DFT results

- rock-salt LaAs(001) surface (space group Fm-3m), slab thickness = 9.2 Å: DFT (r2SCAN) VBM depth below vacuum 3.80 eV
- MgPbO2(100) surface (space group P4/nmm), slab thickness = 4.0 Å: PBE+D3(BJ) VBM depth below vacuum 4.60 eV
- ZrNCl (space group R-3m), two-dimensional structure, thickness of 2 layers: DFT (LDA) VBM depth below vacuum 6.84 eV
- SnP(11-20) surface (space group P-3m1), slab thickness = 8.3 Å: BLYP VBM depth below vacuum 4.22 eV
- HAlO2 (space group Cmc21), two-dimensional structure, thickness of 2 layers: HSE06@PBE VBM depth below vacuum 7.05 eV
- BAs (space group P63/mmc), sheet, 2 layers: rev-vdW-DF2 VBM depth below vacuum 5.14 eV
- ordered In0.25Al0.25Ga0.5P(010) surface (space group Cm), slab thickness = 4.0 Å: HSE06@PBE VBM depth below vacuum 6.24 eV
- ordered In0.5Al0.5N(010) surface (space group Pna21), slab thickness = 10.0 Å: HSE06@PBE VBM depth below vacuum 6.34 eV
- ordered ZnSe0.5Te0.25S0.25(100) surface (space group I-42m), slab thickness = 5.7 Å: WC VBM depth below vacuum 5.78 eV
- AgCu3O2(0001) surface (space group R-3m), slab thickness = 9.2 Å: hybrid DFT (HSE06) VBM depth below vacuum 6.19 eV
- ordered Ge0.5Si0.5O2(010) surface (space group Cmmm), slab thickness = 12.3 Å: DFT (PBE) VBM depth below vacuum 7.93 eV
- zinc-blende GaAs(110) surface, slab thickness = 22.0 Å: MS2 VBM depth below vacuum 5.09 eV [observed: ionisation energy = 5.47 eV ((110) face, 300 K, photoelectric threshold)]
- Ge2Si(100) surface (space group Pmn21), slab thickness 4.0 Å, H-passivated: TPSS VBM depth below vacuum 5.06 eV
- GaAlSbAs (space group R3m), (11-20) surface, 4.2 Å film: DFT (PBEsol) VBM depth below vacuum 5.19 eV
- P2S3 (space group P-1), two-dimensional structure, 1-layer-thick film: DFT (LDA) VBM depth below vacuum 5.81 eV
- zinc-blende GaP(110) surface (space group F-43m), slab thickness = 11.5 Å: DFT (LDA) VBM depth below vacuum 5.50 eV [observed: ionisation energy = 5.95 eV ((110) face)]